First-principles data

Task: estimate the TASK result for hexagonal CaHgSnSe<sub>3</sub> (P-6, no. 174) (fixed CaHgGeSe<sub>3</sub> cell).
Answer: mean electron effective mass 2.15 m_e

Q: What does DFT (PBEsol) give for orthorhombic Ge<sub>2</sub>InGa<sub>3</sub>S<sub>8</sub> (C222, no. 21) (remark: doubtful: it includes the strain energy of another functional's geometry)?
A: The formation energy is -0.41 eV/atom.

Q: What does PET-OMat-S (machine-learned potential) give for tetragonal Hf<sub>2</sub>VC<sub>3</sub> (I4/mmm, no. 139)?
A: The elastic constant C44 is 154.3 GPa.

Task: estimate the DFT (PBEsol) result for WNb2Mo3Co7 (R3m).
Answer: lattice constant a 4.729 Å, lattice constant c 25.35 Å, density 10.86 g/cm³, mean distance to the nearest neighbour 2.466 Å, shortest distance from Co to its first shell of neighbours 2.349 Å and longest distance from Co to its first shell of neighbours 2.837 Å

Q: What does rev-vdW-DF2 give for PtS (P42/mmc)?
A: The volume is 18.8 Å³/atom.
When it is measured, the volume is 18.36 Å³/atom (diffraction).

Q: What does DFT (PBE) give for hexagonal InSn (P6<sub>3</sub>/mmc, no. 194)?
A: The density is 6.420 g/cm³, the mean distance to the nearest neighbour is 3.135 Å, the lattice constant a is 4.674 Å, the lattice constant c is 6.386 Å and the shortest distance from Sn to another atom is 3.135 Å.

Q: What does SevenNet-0 (machine-learned potential) give for orthorhombic MgAg<sub>2</sub>SiTe<sub>4</sub> (Fmm2, no. 42)?
A: The volume is 32.1 Å³/atom.

Task: estimate the DFT (LDA) result for Sn2GeSi (Pmm2) (-1% biaxial strain in the (001) plane).
Answer: lattice constant a 4.151 Å, lattice constant b 4.210 Å, lattice constant c 6.090 Å, density 5.275 g/cm³, mean distance to the nearest neighbour 2.518 Å and shortest distance from Si to its first shell of neighbours 2.448 Å